Task: estimate the DFT (r2SCAN) result for FeCo (Pnma).
Answer: theoretical band gap 0.00 eV
Experimentally, FeCo (phase not stated) has a band gap of 0 eV (metallic, no gap).

Task: estimate the PET-OMAD-S (machine-learned potential) result for ordered K0.5Na0.5SrCl3 (No. 146) (-1.6% (10-10) biaxial strain).
Answer: V/N 30.0 Å^3/atom

Q: What does hybrid DFT (HSE06) give for Cd4Mg3S6Se (R3m)?
A: The mass per unit volume is 3.804 g/cm3, the mean nearest-neighbour distance is 2.504 Å, the cell parameter a is 4.119 Å, the c lattice constant is 70.75 Å and the average distance from the Mg site to its 4 nearest neighbors is 2.488 Å.

Task: estimate the PET-MAD-S 1.6 (machine-learned potential) result for Mg2HgSe3 (No. 12).
Answer: bulk modulus B 61 GPa

Q: What does DFT (r2SCAN) give for NBT (No. 146) (+2.4% (0001) biaxial strain) (remark: doubtful)?
A: The CBM effective mass is 1.05 m0.

Q: What does DFT (LDA) give for dimercury difluoride (No. 225) (remark: doubtful: it includes the strain energy of another functional's geometry)?
A: The E − E(I4/mmm) is 399.4 meV/atom.

Q: What does DFT (PBEsol) give for ordered SnS0.2Se0.8 (No. 12) (remark: without LO-TO splitting)?
A: The highest phonon wavenumber at q = 0 (without LO–TO splitting) is 175 1/cm.

Q: What does DFT (r2SCAN) give for Mg3Y4Co2 (No. 10)?
A: The V/N is 23.9 Å^3/atom.

Q: What does DFT (r2SCAN) give for Ca3Cr2O7 (No. 139) (remark: not the ground state)?
A: The magnetic moment per atom is 0.33 μ_B/atom.

Task: estimate the r2SCAN+D3(BJ) result for C6H3Cl2NO2 (No. 11) (under an applied pressure of 4 GPa) (remark: without LO-TO splitting).
Answer: highest phonon wavenumber at q = 0 (without LO–TO splitting) 3262 1/cm

Task: estimate the r2SCAN+D3(BJ) result for Ca2TeCl2 (No. 164).
Answer: bulk modulus B 42 GPa

Q: What does SCAN give for BeSe2 (No. 58) (under an applied pressure of 6 GPa)?
A: The V/N is 16.5 Å^3/atom.

Q: What does r2SCAN+rVV10 give for HfTiAsSb (P3m1) (P3m1 order with 38% unlike pairs) (remark: doubtful: it includes the strain energy of another functional's geometry)?
A: The configurational energy (P63mc ordering taken as zero) is -111.3 meV/atom.

Task: estimate the GFN1-xTB (tight binding) result for GeC (P-4m2).
Answer: V/N 13.2 Å^3/atom

Q: What does hybrid DFT (HSE06) give for NaTaO2 (No. 160)?
A: The theoretical band gap is 2.26 eV.

Q: What does DFT (r2SCAN) give for Pb2BeSTe2 (No. 139)?
A: The harmonic mean of the directional hole effective masses is 0.523 m0.

Task: estimate the DFT (LDA) result for Ag2AuAl (No. 123).
Answer: V/N 15.7 Å^3/atom

Task: estimate the DFT (PBEsol) result for ordered GeSe0.8Te0.2 (No. 71).
Answer: theoretical band gap 0.00 eV

Task: estimate the DFT (r2SCAN) result for Mn2FeNi3 (No. 123).
Answer: D(E) averaged from about 0.2 eV below to about 0.2 eV above EF 0.609 states/eV per atom, spin polarization near the Fermi level -13.81 % and maximum spin magnetic moment on a single atom 3.241 Bohr magnetons

Q: What does PET-OMat-S (machine-learned potential) give for VReFe4 (No. 216)?
A: The softest optical mode frequency at q = 0 (negative if unstable) is 79.92 1/cm.

Q: What does hybrid DFT (HSE06) give for SrLi2S2 (No. 141)?
A: The V/N is 22.7 Å^3/atom.

Task: estimate the vdW-DF3-opt2 result for Ag3Hg (Pm-3m) (remark: without LO-TO splitting).
Answer: highest phonon wavenumber at q = 0 (without LO–TO splitting) 147 1/cm

Task: estimate the PET-MAD-S 1.6 (machine-learned potential) result for Ni2AuSn4 (No. 166) ((11-20) in-plane biaxial strain of +3.6%, no out-of-plane cell relaxation).
Answer: energy relative to the unstrained structure 29.39 meV/atom and mean in-plane normal stress in the tension-positive convention 6.032 GPa

Q: What does DFT (r2SCAN) give for Ca6In2O (Fm-3m) (+2% biaxial strain in the (110) plane)?
A: The mass per unit volume is 3.179 g/cm3, the mean nearest-neighbour distance is 2.661 Å, the minimum distance from Ca to its nearest neighbors is 2.419 Å, the d_max from Ca to its first coordination shell is 2.443 Å and the out-of-plane strain normal to (110) is -1.052 %.

Q: What does DFT (PBEsol) give for Ag8Sn (I4/mmm)?
A: The V/N is 17.3 Å^3/atom.

Task: estimate the r2SCAN-L result for Mn5Tl2Al (I4/mmm) (remark: not the ground state).
Answer: D(E) averaged from about 0.2 eV below to about 0.2 eV above EF 0.660 states/eV per atom, spin polarization near the Fermi level -6.65 % and maximum spin magnetic moment on a single atom 2.763 Bohr magnetons

Task: estimate the hybrid DFT (HSE06) result for MoNiAg2Al6 (No. 38) (under an applied pressure of 3 GPa).
Answer: D(E) averaged from about 0.2 eV below to about 0.2 eV above EF 0.187 states/eV per atom

Task: estimate the DFT (PBEsol) result for LaIrRhPt3 (Imma).
Answer: softest optical mode frequency at q = 0 (negative if unstable) 42.13 1/cm

Q: What does DFT (r2SCAN) give for LuNi3Si2 (No. 191) (+1.5% (0001) biaxial strain)?
A: The D(E) averaged from about 0.2 eV below to about 0.2 eV above EF is 0.576 states/eV per atom, the energy relative to the unstrained structure is 5.269 meV/atom and the mean in-plane normal stress in the tension-positive convention is 4.071 GPa.

Q: What does DFT (PBEsol) give for FeCo2Sn (P4/mmm) (-0.8% biaxial strain in the (001) plane)?
A: The magnetic moment per atom is 1.27 μ_B/atom.
As measured, FeCo2Sn (Fm-3m) has a saturation moment per atom of 1.295 μB (film, 5 K, magnetometry).

Q: What does SevenNet-0 (machine-learned potential) give for Cs2BaCdAs2 (No. 5)?
A: The Hill-averaged shear modulus GH is 6.87 GPa, the Hill-averaged Young's modulus is 17.47 GPa, the frequency of the highest optical mode at Γ in the computed cell is 146.8 1/cm, the configurational energy (P-4m2 ordering taken as zero) is -7.329 meV/atom, the Poisson's ratio (Voigt–Reuss–Hill average) is 0.271 and the aggregate compressional wave velocity VP is 2.188 km s⁻¹.

Task: estimate the DFT (PBEsol) result for RbCuScF6 (No. 149).
Answer: reflectance (589 nm) 4.724 %, RI at 589 nm 1.555, 589 nm extinction coefficient 0.000, RI at 193 nm 1.597 and 193 nm extinction coefficient 0.042